crystal  space group  case  functional  remark  result  expt.
ZnP4  P41212  +1.2% uniaxial strain along [100]  DFT-PBEsol  -  c lattice constant 14.36 Å; crystal density 3.525 g/cm^3; average nearest-neighbour interatomic distance 2.246 Å; minimum first-shell coordination distance d_min of Zn 2.499 Å; maximum first-shell bond length around zinc 2.740 Å; average lateral strain -0.333 %  unstrained ZnP4 (P41212): a = 5.015, c = 14.54 Å
Ba3Fe2O5  Immm  -  PBE+U  -  maximum spin magnetic moment on a single atom 3.690 Bohr magnetons  -
trigonal BaGeAs2  P3m1  with the lattice vectors of PbGeAs2  PBE+D3(BJ)  -  D(E) averaged from about 0.2 eV below to about 0.2 eV above EF 0.833 states/eV per atom; mean carrier speed at the Fermi energy 2.540 10⁵ m/s  -
trigonal NaSbSeTe  P3m1  -  DFT-PBE  doubtful: it relaxed to a cell whose proportions differ from the given one's by over 8%  directional harmonic mean hole mass ⟨1/mh*⟩⁻¹ 0.182 m₀  -
BiSb3Se2Te4  -  2D sheet  r²SCAN+rVV10  -  calculated Eg^dir 1.124 eV  -
Cs2SiF6  Fm-3m  -  GW (G0W0 from PBEsol)  -  calculated energy band gap 11.1 eV  -
monoclinic PtIrTi2Si4  Pm  -  PET-OMat-S (machine-learned potential)  without LO-TO splitting  highest Γ-point phonon frequency 464 cm-1  -
BiPd  Cmc21  +0.8% biaxial strain in the (100) plane  DFT-PBEsol  -  D(E) averaged from about 0.4 eV below to about 0.4 eV above EF 0.452 states/eV per atom; total energy per atom referenced to zero strain 0.591 meV/atom; half-trace of the in-plane stress tensor (compression negative) 0.612 GPa  -
tetragonal Ti3Hf2N5  I4/mmm  -  MACE-MPA-0 (machine-learned potential)  -  mean atomic volume 11 Å³/atom  -
tetragonal NbTa5Sb2  P-4m2  -1% isotropic strain within the (001) plane  DFT-PBE  -  calculated energy band gap 0.0 eV  -
orthorhombic CoMoSiGe  Pmm2  -  PET-OMat-S (machine-learned potential)  -  modulus of rigidity (Hill average) 47.38 GPa; isotropic Young's modulus in the Voigt–Reuss–Hill (VRH) scheme 130.6 GPa; Poisson's ratio (Hill) 0.378; speed of sound (longitudinal, polycrystalline) 5.507 km s⁻¹; vt (polycrystal) 2.438 km s⁻¹; Debye temperature derived from elastic moduli 345.7 K  -
rhombohedral Ir3La  R-3m  uniaxially strained by +3% along [1-100]  r²SCAN+rVV10  doubtful: the cells may differ in a second way, such as a distortion that only some of them made, so their differences needn't come from the stated change  D(E) averaged from about 0.4 eV below to about 0.4 eV above EF 0.828 states/eV per atom  -
GaPO4  I-4  -  DFT-PBE  -  lowest Γ-point phonon frequency excluding acoustic modes (imaginary reported as negative) 137.1 cm-1  -
tetragonal RuZrPbSrO6  I-4  -  MACE-MPA-0 (machine-learned potential)  -  mean atomic volume 14 Å³/atom  -
tetragonal Ta2ZnO6  P42/mnm  -  SevenNet-l3i5 (machine-learned potential)  -  bulk modulus B0 183 GPa  -
HfNb2TiSi4  R3m  -  MACE-MPA-0 (machine-learned potential)  -  lowest Γ-point phonon frequency excluding acoustic modes (imaginary reported as negative) 89.90 cm-1  -
tetragonal InScN2  P4/mmm  uniaxially strained by -3% along [110]  PW91  -  lowest Γ-point phonon frequency excluding acoustic modes (imaginary reported as negative) 113.1 cm-1  -
orthorhombic Rh3Gd2Si5  Ibam  -  PBE+U  -  lattice parameter a 9.914 Å; unit-cell edge length b 11.69 Å; c lattice constant 5.779 Å  -
trigonal Se  P3121  -  HSE06@PBE  -  calculated energy band gap 1.0 eV  band gap = 1.84 eV (gray, helical chains)
tetragonal PbLi2PSb  P4mm  -  DFT-PBE  doubtful: it includes the strain energy of another functional's geometry  enthalpy of formation -0.2 eV atom⁻¹  -
tetragonal ZrMoCN  P4/mmm  -  PET-OMAD-S (machine-learned potential)  -  mean atomic volume 11 Å³/atom  -
tetragonal Fe2MgO4  I41/amd  uniaxially strained by -2.4% along [100]  PET-OMat-S (machine-learned potential)  -  mean atomic volume 11 Å³/atom  unstrained Fe2MgO4 (P4122): volume = 9.98 Å³/atom (diffraction)
monoclinic SbOF  P21/c  -  DFT (LDA)  doubtful: it includes the strain energy of another functional's geometry  ΔE relative to Pnma 37.72 meV/atom  -
Sr2TiPbO6  P4/mmm  -  SevenNet-l3i5 (machine-learned potential)  -  elastic constant C44 65.26 GPa  -
olivine-type MnNaPO4  -  -  PBE+U  -  lattice parameter a 10.67 Å; unit-cell edge length b 6.416 Å; c lattice constant 5.049 Å  a = 10.528, b = 6.321, c = 4.985 Å (on the paper's own axes)
ZrSiN2O  Cm  -  MACE-MPA-0 (machine-learned potential)  without LO-TO splitting  highest Γ-point phonon frequency 814 cm-1  -
rhombohedral Zn3MgS3Se  R3m  uniaxially strained by +1% along [1-100]  PBE+D3(BJ)  -  directional harmonic mean hole mass ⟨1/mh*⟩⁻¹ 0.396 m₀  -
V2SSe3  P3m1  +2% biaxial strain in the (0001) plane  DFT-PBE  -  D(E) averaged from about 0.2 eV below to about 0.2 eV above EF 0.385 states/eV per atom; near-EF spin polarization -44.37 %; maximum spin magnetic moment on a single atom 0.829 Bohr magnetons  -
tetragonal In2BP2Sb  I4mm  -  DFT (LDA)  -  D(E) averaged from about 0.2 eV below to about 0.2 eV above EF 0.493 states/eV per atom  -
trigonal TiSiC2  P3m1  +1.5% isotropic strain within the (0001) plane  r²SCAN+rVV10  -  calculated energy band gap 1.2 eV  -
AlGaIn2Se6  -  2D sheet, biaxial in-plane strain ε = +1.5%  DFT-PBEsol  -  conduction band minimum below the vacuum level 4.4 eV  -
monoclinic Nb3TaC4  C2/m  -  DFT-PBEsol  -  crystal density 9.584 g/cm^3; average nearest-neighbour interatomic distance 2.218 Å; lattice parameter a 10.43 Å; unit-cell edge length b 3.144 Å; c lattice constant 5.448 Å; ∠(a, c) of the conventional cell 100.0 degrees  -